DFT results

## ZnI₂ (R-3m)
HISS results
computed minimum direct band gap: 3.308 eV
measured: ZnI2 (I41/acd): band gap = 4.75 eV

## Pb₃Cd₂S₂Te₃ (Cm), keeping the Pb₃Zn₂S₂Te₃ lattice
HSE06 results
computed minimum direct band gap: 0.770 eV

## C₂H₃CuClN (P2₁/m)
vdW-DF-cx results
computed minimum direct band gap: 2.798 eV

## SrGe₂I₆ (C2/m), (001)-plane biaxial strain: +2%, cell clamped out of plane
B3LYP results
computed minimum direct band gap: 3.516 eV

## RbCdInI₄Br₂ (C2), under biaxial strain of +0.75% in the (001) plane
r2SCAN results
computed minimum direct band gap: 2.470 eV

## MgS (P3m1)
GW (G0W0@r2SCAN) results
computed minimum direct band gap: 5.342 eV

## C12H10I2CdN2O4 (P-1)
HSE06+D3 results
computed minimum direct band gap: 2.666 eV

## NaLiZnS₂ (P3m1)
HSE06 results
computed minimum direct band gap: 3.062 eV
hole effective mass (harmonic mean over directions): 0.763 m0
measured: NaLiZnS2 (alloy, P-3m1): band gap = 3.41 eV (UV-Vis transmission)

## LiAcFeH₆ (P3m1)
HSE06 results
computed minimum direct band gap: 2.822 eV

## Cs₂CaZn₂S₄ (C2/m), uniaxial [010] strain of -1%
HSE06 results
computed minimum direct band gap: 3.581 eV
energy difference ΔE with respect to the unstrained lattice: 0.514 meV per atom
σ_uniaxial (tensile > 0): -0.613 GPa

## BaLi2GeSSe3 (P1)
GW (G0W0@r2SCAN) results
computed minimum direct band gap: 3.151 eV

## Ag3VO4 (P-43m)
HSE06 results
computed minimum direct band gap: 2.684 eV